DFT results

| Crystal | Symmetry | Case | lab value | Functional | Result |
|---|---|---|---|---|---|
| Y2WO6 | P2_12_12_1 | - | - | r²SCAN | net magnetic moment 0.0 μB per atom |
| Hg9Se | R-3m | - | - | r2SCAN+rVV10 | volume 25 Å³ per atom |
| C3HSe | Cmcm | - | - | r2SCAN+D4 | net magnetic moment 0.0 μB per atom |
| Sn4TeBr6 | Cm | - | - | r2SCAN+rVV10 | net magnetic moment 0.0 μB per atom |
| Hg2B5O9Cl·H2O | P1 | gap: HSE06, wavelength: 532, thickness: 500 | - | PBEsol with independent particles and HSE06's gap | electronic permittivity by independent particles 3.44 |
| AsTe2O6F | Pmn2_1 | - | - | r2SCAN+D4 | volume 15 Å³ per atom |
| half-Heusler YAuPb | - | - | - | r²SCAN | density 10.43 g/cm³; energy above competing phases -108 meV/atom; cohesive energy 4.28 eV/atom; states at Fermi level 0.03 per eV per atom |
| YCuOS | P4/nmm | - | - | r2SCAN, of the electrons alone | birefringence 0.207; refractive index 2.544 |
| Y5Al2Sb | Cmcm | - | - | r²SCAN | root-mean-square Fermi velocity 1.65 10⁵ m/s |
| GaAl2N3 | P3m1 | - | GaAl2N3 (alloy, P63mc): band gap = 4.87 eV (film, optical transmittance and reflectance) | HSE06 | calculated band gap 4.1 eV |
| Na3AgSe2 | P-4m2 | temperature: 300 | - | PET-MAD, anharmonic (SCPH), static frequency at 300 K, on a structure that the potential relaxed and DFT didn't | static frequency of the lowest optical mode at Γ at 300 K by SCPH in a learned potential 52 cm⁻¹ |
| (HF)3(NF3) | R3 | - | - | rev-vdW-DF2 | calculated least direct gap 6.47 eV |
| XeICl | P2_1/c | - | - | r2SCAN+rVV10 | formation energy -0.2 eV per atom |
| ZnICl | I2_12_12_1 | - | - | r²SCAN | density 3.76 g/cm³; energy above competing phases 11 meV/atom; cohesive energy 2.38 eV/atom |
| Sc3SnC | Pm-3m | - | - | r²SCAN | net magnetic moment 0.0 μB per atom |
| Ca2ZnBr6 | Cm | temperature: 300 | - | Boltzmann equation in PET-MAD, on a structure that the potential relaxed and DFT didn't | share of the lattice thermal conductivity that is tunnelling between modes at 300 K by the Boltzmann equation in a learned potential 16 %; share of the heat-carrying phonons' scattering that is by four-phonon collisions at 300 K by the Boltzmann equation in a learned potential 15 %; free path beyond which half of the heat is carried at 300 K by the Boltzmann equation in a learned potential 13.8 nm |
| ScAuGe | P-6m2 | - | ScAuGe (P63mc): volume = 18.34 Å³/atom (diffraction) | r²SCAN | volume 19 Å³ per atom |
| Si12O23 | P2_1 | - | - | r²SCAN | volume 14 Å³ per atom |
| YBC | C2/m | - | - | r2SCAN+rVV10 | formation energy -0.6 eV per atom |
| Pt3CuBi8 | R-3 | - | - | r2SCAN+rVV10, for the best-conducting or the mean polarisation | energy of the lowest plasmon for the best-conducting or the mean polarisation 14.63 eV |
| 2H-MoSe2 | - | start: r²SCAN | band gap = 1.1 eV (indirect) | GW (G₀W₀@r2SCAN) | calculated band gap 1.5 eV |
| Zr4RuPt | I422 | - | - | LDA | density 9.56 g/cm³; states at Fermi level 1.38 per eV per atom |
| ScCuSn | P6_3mc | - | - | GGA-PBEsol | resistivity at 300 K of a square wire 8 nm wide 50.6 μΩ cm |
| K6HCl3 | R3m | - | - | r2SCAN+rVV10 | formation energy -1.4 eV per atom |